Calculated properties

Formula, Symmetry, Case, observed, Theory, Result
CuHgTeI, Pna2_1, -, -, an optimally tuned hybrid (PBE-based), tuned amount of Fock exchange in the short range 26.9 %; Wannier spread Ω of the orbital used for tuning 0.68 Å²
chalcopyrite CuGaS2, -, -, thermal conductivity 9.3 W/(m K) (295 K), r2SCAN meta-GGA, "a-axis lattice thermal conductivity at room temperature (r2SCAN, phonon BTE) 10.66 W/(m·K); phonon thermal conductivity along b at room temperature from r²SCAN Boltzmann transport calculations 10.66 W/(m·K); lattice contribution to the c-axis thermal conductivity at room temperature from Boltzmann transport theory at the r2SCAN level 12.01 W/(m·K); phonon MFP at 50% of cumulative κ_L at room temperature from the Boltzmann transport equation with r2SCAN 220.4 nm; lattice contribution to the thermal conductivity at room temperature (directional average, single isotope per element, r2SCAN + BTE) 11.18 W/(m·K); Γ_4ph/Γ_total of heat-carrying phonons (r2SCAN, 300 K) 13.1 %"
Mg2CoIr5B2, P4/mbm, -, -, r2SCAN meta-GGA, bulk modulus B 236 GPa
La4PtTe3, Cmmm, -, -, r2SCAN meta-GGA, theoretical density 7.11 g/cm3; formation energy ΔE_cp relative to the most competing phases 27 meV/atom; crystal binding energy relative to isolated atoms 5.20 eV per atom; D(E_F) 0.68 per eV per atom
Ba3Ir(CN)3, P63/m, -, -, r2SCAN meta-GGA, formation energy -0.78 eV per atom
Ac5GeTe4, I4/m, -, -, r2SCAN+rVV10, formation energy -1.68 eV per atom
AlN, Fm-3m, -, -, "Meep, on r2SCAN with the gap of HSE06", flat-lens zone efficiency at λ = 365 nm 69.2 %
rocksaline MgMoN2, -, -, -, r2SCAN+rVV10, maximum directional lattice thermal conductivity at room temperature from the Boltzmann transport equation with r2SCAN 70.90 W/(m·K)
Pd3Sn4, C2/m, -, -, DFT (PBEsol), bulk modulus B 109 GPa
chalcopyrite ZnSiAs2, I-42d, -, "band gap 1.7 eV (chalcopyrite, 298 K)", G0W0 with spin-orbit coupling, calculated band gap 1.85 eV
α-ThSi2-type LaSi2, -, -, -, r2SCAN meta-GGA, net magnetic moment μ 0.00 μB per atom
AgGa2AsSe2, I-4m2, -, -, HSE06 hybrid DFT, calculated direct gap E_g^dir 0.87 eV
Mn2Al, I4/mmm, -, -, r2SCAN+rVV10, color coordinate difference a* − b* -5.2
Magnéli phase V5O9, P-1, -, "formation enthalpy -3393 kJ/mol (powder, 298.15 K, combustion calorimetry)", r2SCAN+rVV10, formation energy -2.72 eV per atom
Sr6HfO8, Fm-3m, temperature: 300, -, HSE06 hybrid DFT, "BTE-calculated κ_latt in the direction of easiest heat flow at room temperature (DFT-HSE06) 4.51 W/(m·K); average lattice thermal conductivity without isotope scattering at room temperature from the Boltzmann transport equation using HSE06 4.53 W/(m·K); τ_4ph⁻¹/τ_tot⁻¹ for heat-carrying phonons at room temperature (HSE06, Boltzmann equation) 5.8 %; MFP below which phonons contribute 50% of κ_lat at room temperature (HSE06, BTE) 35.6 nm; a-axis lattice thermal conductivity at room temperature (BTE, HSE06) 4.51 W/(m·K); HSE06-BTE κ_l ∥ b at room temperature 4.51 W/(m·K)"
Y2GeP, Cmcm, -, -, HSE06 hybrid DFT, net magnetic moment μ 0.00 μB per atom